Calculated properties

tetragonal Sr2PbTi3O9 (strontium lead titanium oxide) [P4/mmm, No. 123], under 4 GPa pressure / DFT (r2SCAN) / calculated band gap 2.3 eV
tetragonal SrPbHf2O6 (strontium lead hafnium oxide) [P4/mmm, No. 123] / HSE06@PBE / calculated band gap 4.6 eV
gallium(II) sulfide, isolated sheet / HSE06@PBE / calculated band gap 3.4 eV
hexagonal cadmium(II) sulfide [P63mc, No. 186], under +3.6% shear between [11-20] and [1-100] / HSE06@PBE / calculated band gap 1.9 eV; vs expt.: unstrained CdS (phase not stated): band gap = 2.4 eV (bulk macrocrystals)
MoReTe4, sheet, +2.4% uniaxial strain along a shortest lattice vector / BLYP / calculated band gap 0.0 eV
trigonal MgHgO2 (magnesium mercury oxide) [P3m1, No. 156] / DFT (r2SCAN) (remark: doubtful: so small a gap may close between the k-points) / calculated band gap 0.1 eV
trigonal Mg2ZnO3 (magnesium zinc oxide) [P-3m1, No. 164], (0001) in-plane biaxial strain of -1.2% / HSE06@PBE / calculated band gap 5.4 eV
monoclinic CLi4O6Zr [C2, No. 5], same cell size and shape as Li4TiCO6 / PBE0 / calculated band gap 6.9 eV
aluminum nitride, uniaxially strained by -0.8% along [0001] / hybrid DFT (HSE06) / calculated band gap 5.4 eV; vs expt.: unstrained AlN (wurtzite, P63mc): band gap = 6.23 eV
InGaN2 [P3m1], +4.5% biaxial strain in the (0001) plane, other dimensions held / DFT (PBEsol) (remark: doubtful: the gap is so narrow that the bands may be crossed or inverted) / calculated band gap 0.0 eV; vs expt.: In0.5Ga0.5N (alloy, wurtzite, P63mc): band gap = 1.75 eV (film, 295 K, optical absorption)
rhombohedral S7SeSn4 [R3m, No. 160], (0001) in-plane biaxial strain of +2.4% / PW91 / calculated band gap 0.9 eV
rhombohedral GaAlSb2 (gallium aluminum antimonide) [R3m, No. 160] / HSE06@PBE / calculated band gap 0.6 eV